DFT results

Li4SrN2 (space group I41/amd), -0.5% biaxial strain in the (001) plane; DFT (PBEsol); mean electron effective mass 0.27 electron masses
TiWAl2Ru2 (space group Imm2), on the lattice of TiWAl2Co2; DFT (PBE); density of states within about 0.2 eV of the Fermi level 1.012 states/eV per atom
Zn2STe (space group P3m1), -2.25% biaxial strain in the (11-20) plane; DFT (PBEsol); lowest optical phonon at the zone centre (negative if imaginary) 40.09 cm⁻¹
ZrPdSi2 (space group P4/mmm); DFT (r2SCAN) (remark: doubtful: it includes the strain energy of another functional's geometry); formation energy -0.53 eV per atom
BiSbO4 (space group P21/c); DFT (PBEsol); shortest distance from O to its first shell of neighbours 1.921 Å; longest distance from O to its first shell of neighbours 2.009 Å
Ti5Mo2C3N4 (space group Cm); MACE-MPA-0 (machine-learned potential); lowest optical phonon at the zone centre (negative if imaginary) 90.63 cm⁻¹
zinc-blende CuCl (space group F-43m); MACE-MPA-0 (machine-learned potential); shear modulus (Hill average) 9.35 GPa; Young's modulus (Hill average) 25.85 GPa; elastic constant C11 44.16 GPa; elastic constant C12 32.70 GPa; elastic constant C44 12.99 GPa; Poisson's ratio (Hill average) 0.382 [expt.: shear modulus 8.78 GPa (zincblende, Hill average from single-crystal stiffnesses, ultrasonic pulse), Young's modulus 24.8 GPa, C11 45.4 GPa (cubic, single crystal, 298 K), C12 36.3 GPa (single crystal, 300 K), C44 13.6 GPa (single crystal, 300 K), Poisson's ratio 0.396 (zincblende, Hill average from single-crystal stiffnesses, ultrasonic pulse)]
HfTi2TaO8 (space group Imm2); DFT (r2SCAN); formation energy -3.39 eV per atom
Nb3ReS8 (space group R3m); PBE+D3(BJ); formation energy -1.13 eV per atom
Ag6TeSe5 (space group P3m1), -1.5% biaxial strain in the (0001) plane; DFT (PBE); strain normal to the (0001) plane 1.021 %
Ruddlesden-Popper Sr2SnO4 (space group I4/mmm), +2% biaxial strain in the (001) plane; DFT (r2SCAN); lattice constant a 4.144 Å; lattice constant c 12.50 Å; density 5.537 g/cm³; mean distance to the nearest neighbour 2.153 Å; shortest distance from O to its first shell of neighbours 2.046 Å; longest distance from O to its first shell of neighbours 2.072 Å [expt.: unstrained Sr2SnO4 (K2MgF4 type, I4/mmm): a = 4.037, c = 12.53 Å]
W4Se3Te5 (space group Pm), +1% biaxial strain in the (001) plane; DFT (LDA); density of states within about 0.4 eV of the Fermi level 0.278 states/eV per atom
MgZnGa4O8 (space group F-43m); DFT (PBE); static dielectric constant 11.2
In4NAsSb2 (space group R3m); MACE-MPA-0 (machine-learned potential); formation energy 0.11 eV per atom
Ga3Al2Sb4As (space group R3m); PET-OMAD-S (machine-learned potential); formation energy -0.14 eV per atom
Ba8NBi4F (space group C2/m), +1% uniaxial strain along [001]; DFT (LDA); lattice constant a 18.89 Å; lattice constant b 5.273 Å; lattice constant c 10.62 Å; density 6.436 g/cm³; mean distance to the nearest neighbour 2.989 Å; shortest distance from Bi to its first shell of neighbours 3.387 Å